DFT results

Calculations on the (0001) Ba1 Cu7 Sc2 surface [R-3m, no. 166] with DFT (r2SCAN) yield a surface formation energy of 0.66 J/m^2.
With VASP (HSE06 single points, Freysoldt), we obtain for monovacancy in the polar HfO2 polymorph (3-fold coordinated site, Δμ(O) = −2 eV) a thermodynamic trap depth for the first electron of 2.49 eV, a relaxation energy for the first trapped electron of 1.24 eV, an optical ionization energy of the first trapped electron of 3.72 eV, a defect correlation energy U of 0.486 eV and a binding energy (BE) of 0.000 eV.
With our DFT code (PBEsol), we obtain for 20 nm of silicon doped with phosphorus to 1×10²¹ cm⁻³ over a background boron concentration of 1×10¹⁸ cm⁻³ following a 0.0031 s anneal at 1250 °C an electrical sheet resistance of 203 Ω/sq and an active doping level at the surface of 42.6 10¹⁹ cm⁻³.
With DFT (PBE), we obtain for the (001) surface of beta-MoGe2 [I4/mmm] a surface formation energy of 1.41 J/m^2.
With r2SCAN+rVV10, we obtain for the (010) F8 Ge5 O6 surface [C2/m, no. 12] a VBM depth below vacuum of 10.53 eV.
With RPBE, we obtain for the (101) surface of MgIn [P4/mmm] a RPBE ΔE_ads(*H) of 0.23 eV, a RPBE Ead(CO) of -0.18 eV and a H adsorption energy minus CO adsorption energy (RPBE) of 0.41 eV.
Calculations on Ir1 P1 Ru1 [F-43m, no. 216] with DFT (r2SCAN) yield a formation energy of -0.43 eV atom⁻¹.
Calculations on Al1 I4 Tl1 [P21/m, no. 11] with r2SCAN+rVV10 yield a mean atomic volume of 41.5 Å³ per atom.
Calculations on the Si(001) slab with 3 O and 2 Si as extra atoms (model 324311) with DFT (r2SCAN) yield an E_rel (start = 0) of -3.34 eV.
Calculations on the (010) B1 N1 surface [Fmm2, no. 42] with r2SCAN+D4 yield a VBM depth below vacuum of 5.91 eV.
With r2SCAN+rVV10, we obtain for the (001) Ge1 Rh1 Te1 surface [Pbca, no. 61] a surface formation energy of 0.97 J/m^2.
Calculations on Al2O3: α-Al2O3 with 1 C and 2 H added, structure e973c4 with our DFT code (PBEsol) yield an E_rel (start = 0) of -1.08 eV.
With our DFT code (LDA), we obtain for H in a dilute Rh–Ir alloy (10 ppm Ir) subjected to +0.8 GPa at 140 °C (remark: positive pressure is hydrostatic tension) a migration barrier of 0.551 eV, a binding energy of the trap of -0.00785 eV, a log₁₀ of the effective diffusivity D_eff in m²/s of -13.05 and a log₁₀ of the apparent Sieverts' constant KS in mol/(m³·√Pa) of 0.299.
With a learned potential, on slabs that it relaxed and DFT didn't, we obtain for CaFe2O4-type BaEr2O4 a Wulff-averaged surface energy from slabs optimized by a machine learning interatomic potential without DFT relaxation of 1.25 J/m^2, a fractional contribution of the dominant facet family to the Wulff surface area, using MLFF-relaxed rather than DFT-relaxed slabs of 31 %, a Wulff shape flatness (MLIP-relaxed slabs, no DFT relaxation) of 1.1, an equilibrium morphology elongation (slabs optimised with an ML potential, not with DFT) of 1.01 and a Wulff shape sphericity (MLIP-relaxed slabs, no DFT relaxation) of 0.94.
Calculations on Ba3Ca2ThSi3 [P4/nmm] with DFT (PBE) yield a total magnetic moment per atom of 0.00 Bohr magnetons per atom.
With DFT (r2SCAN), we obtain for Ca1 I6 Pb2 [R-3m, no. 166] a high-frequency dielectric constant ε∞ (r2SCAN) of 4.94.
Experiment gives Ge2 Li1 N3 (Cmc21) a band gap of 4.16 eV. With hybrid DFT (HSE06), we obtain for Ge2 Li1 N3 [C2/m, no. 12] a calculated E_gap of 2.58 eV.
With PBEsol with the dimer method, we obtain for Al knocked out of AlN a recombination barrier of 1.76 eV.
With RPBE against the same mixture, we obtain for C4 Ga2 Ta2 Ti3 [R-3m, no. 166] (compare: mixture) an energy above the competing-phase mixture (RPBE) of 19 meV per atom.
With r2SCAN+rVV10, we obtain for As4 Ba1 O6 Te1 [P6/mmm, no. 191] a calculated density of 5.46 g/cm^3, a decomposition energy ΔEd (compound minus competing phases) of 5 meV per atom and a cohesive energy per atom of 4.38 eV atom⁻¹.
Calculations on Ca in a 10 nm thick Ga17In19N36 layer with VASP (HSE06 on PBE+U geometries) yield a defect energy level relative to the valence band maximum of 0.5157 eV, a log10 of the nonradiative SRH lifetime of -7.48 s and a log10 of the IQE at an injection current density of 10 A/cm² of 0.703 %.
With DFT (r2SCAN), we obtain for the (100) Al1 Zn2 Zr1 surface [P4/mmm, no. 123] a surface formation energy of 1.88 J/m^2.
Calculations on Al1 Pt2 Zr1 [P63/mmc, no. 194] with DFT (r2SCAN) yield a calculated density of 12.30 g/cm^3, a cohesive energy per atom of 6.40 eV atom⁻¹ and a DOS(EF) of 0.57 per eV per atom.
With our DFT code (PBEsol), we obtain for SiC: 4H-SiC with 1 C and 1 N added, and 2 Si removed, structure de03c8 an E_rel (start = 0) of -7.07 eV.